Calculated properties

We ran r2SCAN on Mn2Ge (I4/mmm) and found that its E_f is -0.15 eV/atom.
When a neutral vacancy on the Br sublattice (V_Br) in matlockite-type BiOBr (24-atom cell) is calculated with HSE06+D3(BJ), the calculated largest spacing between adjacent energy levels near the Fermi level is 2.674 eV and the calculated energy separation between the highest filled and lowest empty states is 0.000 eV. Measurements on undoped BiOBr (P4/nmm) find a band gap of 2.65 eV (powder, diffuse-reflectance absorption edge).
We ran PBEsol on a BiNbZr2(110) slab (P4/mmm) (15.5 Å film) and found that its electron work function is 4.14 eV.
When a ZnCo2Si(110) slab (Fm-3m) (7.9 Å film) is calculated with vdW-DF-cx, the electronic DOS in a window of about ±0.2 eV centered on the Fermi energy is 0.813 states/eV per atom.
We ran PBEsol on MoTiHfSi6 (P2) and found that its electronic DOS in a window of about ±0.4 eV centered on the Fermi energy is 0.292 states/eV per atom.
When a (101) film of In4AuRh (about 7 Å thick ({111} on the underlying cubic axes)) is calculated with HSE06 (remark: doubtful), the electron work function is 4.05 eV.
We ran r2SCAN on a neutral H vacancy (site 3 of 3) in SrMg2H6 (P4/mmm) (72-atom cell) and found that its average nearest-neighbor outward relaxation at the defect site is -0.005 Å and its greatest distance moved by any host atom is 0.085 Å.
When the (110) surface of TaFe4Al3 (P4/mmm) (8.3 Å film) is calculated with HSE06, the electron work function is 4.59 eV.
We ran r2SCAN on neutral H at an interstitial site (H_i) in BiFeBa2O6 (I4/mmm) (30-atom cell) (remark: not the ground state) and found that its electronic DOS in a window of about ±0.4 eV centered on the Fermi energy is 0.134 states/eV per atom, its DOS spin polarization near EF is 48.35 %, its total spin moment per cell is 10.21 μB and its maximum atom-resolved spin moment is 3.231 μB.
When a substitutional Ru impurity at the W site (Ru_W) in scheelite-type WBaO4 (1 in 4) is calculated with vdW-DF2, the total spin moment per cell is 2.001 μB and the maximum atom-resolved spin moment is 1.080 μB.
When a cubic CrN(001) slab (18.2 Å film) is calculated with HSE06 (remark: not the ground state), the net magnetization is 1.49 μB/atom.
We ran HSEsol on InNiSc2 (P4/mmm) and found that its electronic DOS in a window of about ±0.4 eV centered on the Fermi energy is 0.420 states/eV per atom.